First-principles data

Sc4IrPt2Zn (R-3m) | HSE | mean atomic volume: 17.6 Å³ per atom
ordered Sn0.5Ge0.5 (P63/mmc) | GFN1-xTB (tight binding) (remark: doubtful: it relaxed to a cell whose proportions differ from the given one's by over 8%) | mean atomic volume: 21.4 Å³ per atom
V7Ga2O6 (C2/m) | GGA-PBEsol | mean atomic volume: 10.4 Å³ per atom
ordered Mg0.8Zn0.2Se (R-3m) | N12 | mean atomic volume: 19.6 Å³ per atom
CuO (P42/mmc), (110)-plane biaxial strain: +0.75% | optB86b-vdW | mean atomic volume: 11.0 Å³ per atom; vs measured: unstrained CuO (C2/c): volume 10.13 Å³/atom (diffraction)
Sc6S2Se2Te5 (C2/m), under an applied pressure of 1 GPa | PET-OMAD-S+D3(BJ) (machine-learned potential) | mean atomic volume: 23.7 Å³ per atom
BiGaWO6 (P312) | PET-OMAD-S+D3(BJ) (machine-learned potential) | mean atomic volume: 12.4 Å³ per atom
CaIn2SiO6 (Cc) | PET-OMAD-S (machine-learned potential) | mean atomic volume: 13.0 Å³ per atom
YbFeIn5 (P4/mmm) | r²SCAN (remark: not the ground state; doubtful) | mean atomic volume: 22.9 Å³ per atom
LiBa2RuO6 (Fm-3m) | HSE | mean atomic volume: 13.0 Å³ per atom
MgPd2Ga (Fm-3m) | WC | mean atomic volume: 14.9 Å³ per atom
Fe2Co2Ni5 (C2/m) | MEAM (force field) | mean atomic volume: 11.2 Å³ per atom
CrSi (P213), (110)-plane biaxial strain: +1.5% | GGA-PBEsol | mean atomic volume: 12.0 Å³ per atom; vs measured: unstrained CrSi (P213): volume 12.33 Å³/atom (diffraction)
V6CrGe (Pm-3), -2.4% uniaxial strain along [001] | GGA-PBEsol | mean atomic volume: 12.6 Å³ per atom
ZrTi4Se10 (P-3m1), at 2 GPa | r2SCAN+D3(BJ) | mean atomic volume: 21.4 Å³ per atom
TaPt (Pm-3m) | MS2 | mean atomic volume: 16.5 Å³ per atom